Within r2SCAN+D3(BJ), GaSe (space group I4/mmm) is found to have a volume of 20.1 Å³ per atom. In experiments on GaSe (P63/mmc), the volume is 24.24 Å³/atom (diffraction).
In3NAs2 (space group P3m1) was studied in r²SCAN, where its volume equals 23.9 Å³ per atom.
Ni3Rh3Al2 (space group Pmmm) was studied in r²SCAN, where its volume equals 12.4 Å³ per atom.
InAl4N2P3 (space group No. 160) was studied in r²SCAN, where its volume equals 17.2 Å³ per atom.
Mg2SnS4 (space group No. 121) ((100) biaxial strain, ε = +2.4%) was studied in HSE, where its volume equals 26.0 Å³ per atom.
Ga3AlBAs5 (space group No. 160) was studied in HSE, where its volume equals 21.1 Å³ per atom.
Ag2CuAu9 (space group C2/m) (-0.75% biaxial strain in the (100) plane) was studied in GGA-PBEsol, where its volume equals 16.4 Å³ per atom.
S2As2O9 (space group No. 14) (external pressure of 1.5 GPa) was studied in r2SCAN+D3(BJ)+SOC, where its volume equals 12.9 Å³ per atom. As measured, S2As2O9 (P21/c) at ambient pressure has a volume of 14.13 Å³/atom (diffraction).
PuRuB4 (space group Cmmm) (+1% uniaxial strain along [010]) was studied in GGA-PBEsol (remark: not the ground state), where its volume equals 10.0 Å³ per atom.
Within HSE06+D3, C6H4BrNO (space group No. 14) is found to have a volume of 12.4 Å³ per atom. As measured, it has a volume of 12.52 Å³/atom (290 K, diffraction).
Within GFN1-xTB (tight binding), GaAl3SbPAs2 (space group No. 38) is found to have a volume of 23.0 Å³ per atom.
Within PET-OMAD-S (machine-learned potential), LiF2H (space group No. 166) ((11-20) biaxial strain, ε = +3%) is found to have a volume of 8.8 Å³ per atom.
Within DFT-LDA, Ga2BAs2Sb (space group No. 156) is found to have a volume of 20.6 Å³ per atom.
Within HSE, NaLu2NbO6 (space group No. 146) (ordering with R3 symmetry, 12% of pairs unlike) is found to have a volume of 13.8 Å³ per atom.
triclinic WO3 (space group P-1) was studied in PET-MAD-S 1.6 (machine-learned potential), where its volume equals 13.5 Å³ per atom. In the lab, it shows a volume of 13.19 Å³/atom (diffraction).
Within AM05, Co3CuInSn (space group No. 156) is found to have a volume of 13.2 Å³ per atom.
Within GGA-PBEsol, Ti3CrB4 (space group No. 166) is found to have a volume of 10.5 Å³ per atom.
Sc4NiIn3 (space group No. 123) (spins antiparallel between neighbouring (100) planes) was studied in r²SCAN, where its volume equals 20.7 Å³ per atom.
Co5PtNi2 (space group No. 139) was studied in EAM (force field), where its volume equals 11.4 Å³ per atom.
Within SevenNet-0 (machine-learned potential), AgAlSe2 (space group R3m) is found to have a volume of 25.9 Å³ per atom. As measured, AgAlSe2 (I-42d) has a volume of 23.83 Å³/atom (diffraction).
Within GGA-PBEsol, stannite Ag2ZnSiSe4 ((001) biaxial strain, ε = -1%) is found to have a volume of 23.3 Å³ per atom.
Within PET-MAD-S 1.6 (machine-learned potential), Pd8SbP2 (space group No. 12) ((100) biaxial strain, ε = +1.5%) is found to have a volume of 15.6 Å³ per atom.
Within r2SCAN+SOC, Ta3Mo5 (space group No. 123) is found to have a volume of 16.4 Å³ per atom.
C10H12Br2CuN4O2 (space group P-1) (at 2 GPa) was studied in r2SCAN+D3(BJ)-ATM, where its volume equals 9.6 Å³ per atom. Experiment gives C10H12Br2CuN4O2 (P-1) at ambient pressure a volume of 10.84 Å³/atom (123 K, diffraction).
Within HISS, W3Co2Al3 (space group No. 189) ((11-20) biaxial strain, ε = -2.4%) is found to have a volume of 13.8 Å³ per atom.
Tl4CdHgS4 (space group No. 10) was studied in GGA-PBEsol, where its volume equals 26.6 Å³ per atom.
Within GGA-PBEsol, RbSnBi (space group P63mc) is found to have a volume of 39.8 Å³ per atom.
RbNa2Au3BiAs (space group No. 160) was studied in r²SCAN, where its volume equals 26.4 Å³ per atom.
Hf3Te2Se (space group No. 155) was studied in PET-OMat-S (machine-learned potential), where its volume equals 22.3 Å³ per atom.
Within GGA-PBEsol, Ti3NbMn4 (space group No. 69) is found to have a volume of 13.0 Å³ per atom.
Within GGA-PBEsol, ScHfAu4Si2 (space group No. 38) ((001) biaxial strain, ε = -2.4%) is found to have a volume of 16.7 Å³ per atom.
LaCoSi2 (space group Cmcm) was studied in SevenNet-l3i5 (machine-learned potential), where its volume equals 17.9 Å³ per atom.